{"formula": "LiLaZrTiO6", "sg": "P2/m, monoclinic", "xc": "MACE-MPA-0 (machine-learned potential)", "Voigt–Reuss–Hill shear modulus [GPa]": 91.85, "polycrystalline Young's modulus (Hill) [GPa]": 232.1}
{"formula": "thenardite (Na2SO4)", "xc": "HSE", "computed bandgap [eV]": 7.05}
{"formula": "InAlO3", "sg": "P63/mmc, hexagonal", "xc": "HSE06@PBE", "computed smallest valence-to-conduction band gap at the same k-point [eV]": 4.350}
{"formula": "Si2N2O", "sg": "Cmc21", "xc": "GGA-PBE", "CBM effective mass [m_e]": 0.46}
{"formula": "NbSiC2", "sg": "P3m1", "xc": "SevenNet-0 (machine-learned potential)", "enthalpy of formation [eV per atom]": -0.09}
{"formula": "WMo", "sg": "Amm2", "case": "+1.5% uniaxial strain along [010], other dimensions held", "xc": "GGA-PBEsol", "mean distance to the closest neighbouring atom [Å]": 2.731, "shortest W–neighbor distance in the first coordination shell [Å]": 2.729, "largest W–ligand distance in the first coordination shell [Å]": 2.739}
{"formula": "t-ZrO2", "case": "(001) plane strained biaxially by +3.6%, remaining dimensions unchanged", "xc": "optB88-vdW", "energy difference ΔE with respect to the unstrained lattice [meV atom⁻¹]": 48.85, "mean in-plane stress σ_∥ (positive = tensile) [GPa]": 17.58}
{"formula": "InAlP2", "sg": "P-4m2, tetragonal", "case": "+1% axial strain in the [110] direction", "measured": "In0.5Al0.5P (zincblende random alloy, F-43m): smallest direct gap 2.6 eV (film, low-temperature optical absorption)", "xc": "GW (G0W0 from PBE)", "computed smallest valence-to-conduction band gap at the same k-point [eV]": 2.247}
{"formula": "BaTi2SnS6", "sg": "P4/mmm, tetragonal", "case": "at 0.5 GPa", "xc": "GGA-PBE", "cell volume per atom [A^3/atom]": 21.8}
{"formula": "Si3CSn2", "sg": "P3m1", "case": "+4.5% biaxial strain in the (0001) plane", "xc": "r²SCAN", "remark": "doubtful: the average over energy may be far from the value at the Fermi level itself, and can even change the other way", "DOS near E_F (about ±0.2 eV) [states/eV per atom]": 0.079}
{"formula": "Ba2TiTaO6", "sg": "P4/mmm", "case": "+3.38% shear strain between [100] and [001]", "xc": "SevenNet-0 (machine-learned potential)", "remark": "without LO-TO splitting", "ω_max(Γ) [cm-1]": 479}
{"formula": "bcc Ag", "xc": "GFN1-xTB (tight binding)", "elastic constant C11 [GPa]": 98.24, "elastic constant C12 [GPa]": 114.7, "elastic constant C44 [GPa]": 45.66}